Simulation summary

compound & space group & case & observed & theory & remark & result \\
\hline
FeO6Y3 & Cmc21, #36 & - & - & PBE+U & - & highest spin magnetic moment among all atomic sites 4.170 Bohr magnetons \\
HfO8Ti2V & Cmmm, #65 & +1.6% uniaxial strain along [100] & - & vdW-DF-C09 & - & highest spin magnetic moment among all atomic sites 0.827 Bohr magnetons \\
Bi2MnO6Pd & C2/c, #15 & - & - & DFT-r2SCAN & - & highest spin magnetic moment among all atomic sites 4.200 Bohr magnetons \\
KBa2V3O10 & P4/mmm & - & - & DFT-r2SCAN & - & highest spin magnetic moment among all atomic sites 0.000 Bohr magnetons \\
MnNa5O4 & Pmn21, #31 & spins alternating (001) planes & - & PW91 & - & highest spin magnetic moment among all atomic sites 3.323 Bohr magnetons \\
MnS & R-3m & -3.6% biaxial strain in the (0001) plane, other dimensions held & unstrained MnS (α, Fm-3m): ordered moment 5 μB (for Mn, 4.2 K) & DFT-r2SCAN & - & highest spin magnetic moment among all atomic sites 4.178 Bohr magnetons \\
Eu2Ni3Ti & P-3, #147 & - & - & PBE+U & - & highest spin magnetic moment among all atomic sites 6.730 Bohr magnetons \\
CaFeLu2O6 & R-3, #148 & - & - & DFT-PBEsol & - & highest spin magnetic moment among all atomic sites 1.726 Bohr magnetons \\
MnNi6O8 & R-3m, #166 & +1% biaxial strain in the (0001) plane, other dimensions held & - & DFT-PBE & - & highest spin magnetic moment among all atomic sites 2.771 Bohr magnetons; elastic strain energy 1.982 meV atom⁻¹; average in-plane stress (σxx + σyy)/2 (tensile > 0) 3.633 GPa \\
Ga2Mn2Na2O7 & P-3m1, #164 & - & - & DFT-r2SCAN & - & highest spin magnetic moment among all atomic sites 3.670 Bohr magnetons \\
Cr2Sc3Si3 & Cmcm, #63 & - & - & DFT-PBE & - & highest spin magnetic moment among all atomic sites 1.880 Bohr magnetons \\
Li5Ta3Cr3 & Cmcm & - & - & DFT-PBE & - & highest spin magnetic moment among all atomic sites 3.470 Bohr magnetons \\
BrCrS & - & sheet & - & DFT-PBE & - & highest spin magnetic moment among all atomic sites 2.921 Bohr magnetons \\
AgCrSe2 & R3m, #160 & - & ordered moment 2.58 μB (layered R3m, ordered Ag, for Cr, 1.5 K, neutron powder diffraction) & DFT-PBEsol & - & highest spin magnetic moment among all atomic sites 2.925 Bohr magnetons \\
FeO4Ta & P2/c, #13 & - & FeO4Ta (P42/mnm): ordered moment 2.96 μB (for Fe, 77 K) & DFT-HSE06 & - & highest spin magnetic moment among all atomic sites 4.252 Bohr magnetons \\
SrScFe2O5 & Pmma & - & - & PBE+U & - & highest spin magnetic moment among all atomic sites 4.220 Bohr magnetons \\
Bi2FeO6Sc & R3, #146 & +2.25% shear strain between [11-20] and [0001] & - & DFT-PBEsol & not the ground state & highest spin magnetic moment among all atomic sites 3.679 Bohr magnetons; elastic strain energy 0.806 meV atom⁻¹; stress in shear 0.895 GPa \\
Ag2CdF7Fe & Imma, #74 & - & - & DFT-r2SCAN & - & highest spin magnetic moment among all atomic sites 4.270 Bohr magnetons \\
Mn4P10Sn & R3m, #160 & - & - & DFT-PBE & - & highest spin magnetic moment among all atomic sites 3.250 Bohr magnetons \\
CCo4Mn2Mo6 & Fd-3m, #227 & - & - & DFT-PBE & - & highest spin magnetic moment among all atomic sites 0.930 Bohr magnetons \\
Ag3F6Ni & Fm-3m, #225 & - & - & DFT-r2SCAN & - & highest spin magnetic moment among all atomic sites 1.490 Bohr magnetons \\
AgBiEu & P63/mmc, #194 & +3% biaxial strain in the (0001) plane, other dimensions held & - & DFT-PBE & - & highest spin magnetic moment among all atomic sites 7.043 Bohr magnetons \\
Li3Mn2F7 & C2/c & - & - & DFT-r2SCAN & - & highest spin magnetic moment among all atomic sites 4.610 Bohr magnetons \\
BaCr2Ta2O9 & Cmc21 & - & - & DFT-r2SCAN & - & highest spin magnetic moment among all atomic sites 2.930 Bohr magnetons \\
CaMnO6SrTi & Pmmm, #47 & +1.5% biaxial strain in the (001) plane, other dimensions held & - & DFT-PBEsol & - & highest spin magnetic moment among all atomic sites 2.323 Bohr magnetons; elastic strain energy 6.604 meV atom⁻¹; average in-plane stress (σxx + σyy)/2 (tensile > 0) 6.301 GPa \\
FeLi2O3 & Cmc21, #36 & -1% biaxial strain in the (100) plane & - & DFT-r2SCAN & - & highest spin magnetic moment among all atomic sites 3.042 Bohr magnetons \\
NiO & R-3m & - & ordered moment 2 μB (rhombohedral, for Ni, neutron diffraction) & DFT (LDA) & - & highest spin magnetic moment among all atomic sites 1.199 Bohr magnetons \\
C2MnO6 & P21/c, #14 & spins ferromagnetic & - & DFT (LDA) & - & highest spin magnetic moment among all atomic sites 2.516 Bohr magnetons \\
CrNa2O3 & Fddd, #70 & - & - & DFT-r2SCAN & - & highest spin magnetic moment among all atomic sites 2.120 Bohr magnetons \\
AlBi2CoO6 & Pmm2, #25 & - & - & SCAN & not the ground state & highest spin magnetic moment among all atomic sites 2.977 Bohr magnetons \\
Mn3CdO6 & Cmmm & - & - & DFT-r2SCAN & - & highest spin magnetic moment among all atomic sites 3.390 Bohr magnetons \\
Mn3TeO6 & R-3 & +2% biaxial strain in the (0001) plane & - & DFT-PBE & not the ground state & highest spin magnetic moment among all atomic sites 4.466 Bohr magnetons; elastic strain energy 5.314 meV atom⁻¹; average in-plane stress (σxx + σyy)/2 (tensile > 0) 3.582 GPa \\